DFT results

orthorhombic As4Li4SiSn in Amm2, No. 38, on the lattice of Li4SnSiP4 by DFT (PBEsol) → mean distance to the nearest neighbour 2.437 Å, mean distance from the As site to its first shell of neighbours 2.496 Å
rhombohedral Rh3Se2Si2 in R-3m, No. 166 by SevenNet-l3i5 (machine-learned potential) → elastic constant C44 38.65 GPa, Poisson's ratio (Hill average) 0.308, longitudinal speed of sound in a polycrystal 4.855 km/s, transverse speed of sound in a polycrystal 2.557 km/s, elastic Debye temperature 341.6 K
OSn, two-dimensional (2D) nanosheet by RPBE → ionization energy 5.18 eV
PdNiGe2 in P21/m by DFT (PBEsol) → mean distance from the Ge site to its first shell of neighbours 2.529 Å
orthorhombic ordered Zr0.5Ti0.5Si in Pmn21, No. 31 by DFT (PBE) → volume 16.3 Å³ per atom
Ba2PbP2 in Cmc21 by PBE0@PBE → calculated smallest direct gap 1.672 eV
6H-ZnS in P63mc, started as P63mc (form 2) by PET-OMAD-S (machine-learned potential) → formation energy -0.83 eV per atom; vs experiment: ZnS (phase not stated): formation enthalpy = -205.6 kJ/mol (298 K)
orthorhombic GaLuN3Y in Imm2, No. 44 by BLYP → calculated smallest direct gap 1.558 eV
trigonal HfSSe in P3m1, No. 156 by DFT (PBEsol) → calculated smallest direct gap 1.491 eV
cubic Cr in Im-3m, No. 229 by DFT (PBE) (remark: doubtful) → density 7.492 g/cm³, mean distance to the nearest neighbour 2.465 Å, lattice constant a 2.846 Å, mean distance from the Cr site to its 8 nearest neighbours 2.465 Å; vs experiment: density = 7.2 g/cm³ (bcc, 293 K), a = 2.885 Å (annealed, X-ray diffraction)
LiNbO3-type GeO3Zn by HSE06@PBE → calculated band gap 3.59 eV
rhombohedral LaY in R3m, No. 160, -0.5% biaxial strain in the (0001) plane by DFT (PBEsol) → volume 32.2 Å³ per atom
monoclinic Hf3Ni4Si in Pm, No. 6 by DFT (PBE) (remark: doubtful: it includes the strain energy of another functional's geometry) → formation energy -0.49 eV per atom
CsCl-type RuZr by DFT (PBEsol) (remark: without LO-TO splitting) → highest zone-center phonon 192 cm⁻¹
rhombohedral Al2LaO6Y in R32, No. 155, -2.4% biaxial strain in the (0001) plane by DFT (r2SCAN) → electron effective mass 1.11 electron masses
hexagonal CN2Ta3 in P63/mmc, No. 194 by DFT (PBE) (remark: doubtful: it includes the strain energy of another functional's geometry) → energy relative to the P-3m1 order -16.65 meV/atom
vacancy-ordered double perovskite Cl6Rb2Zr by SCAN → volume 29.0 Å³ per atom; vs experiment: volume = 29.29 Å³/atom (diffraction)
cubic BaCl2 in Fm-3m, -0.75% uniaxial strain along [001] by DFT (PBE) → density 3.465 g/cm³, mean distance to the nearest neighbour 3.188 Å, shortest distance from Cl to its first shell of neighbours 3.188 Å, longest distance from Cl to its first shell of neighbours 3.188 Å, mean transverse strain 0.198 %; vs experiment: unstrained BaCl2 (Pnma): density = 3.9 g/cm³ (298 K)
tetragonal Ba2CrO8Si2 in P4bm, No. 100 by WC → magnetic moment 0.15 μB per atom
trigonal Ga5InN6 in P3m1, No. 156 by PET-MAD-S 1.6 (machine-learned potential) → volume 12.0 Å³ per atom
monoclinic Ge2N4Si in P21/m, No. 11, +4.5% shear strain between [001] and [010] by DFT (PBEsol) → calculated band gap 2.59 eV
tetragonal O3RuSr in I4/mcm, No. 140, +2.4% uniaxial strain along [100] by SCAN → calculated band gap 0.00 eV; vs experiment: unstrained O3RuSr (Pnma): band gap = 0 eV (a metal, no gap)
cubic SrSnO3 in Pm-3m by DFT (PBE) → energy relative to the Imma structure 42.23 meV/atom
trigonal ordered Mg0.5Cd0.5S in P3m1, No. 156, -1% uniaxial strain along [1-100] by DFT (PBE) → volume 24.5 Å³ per atom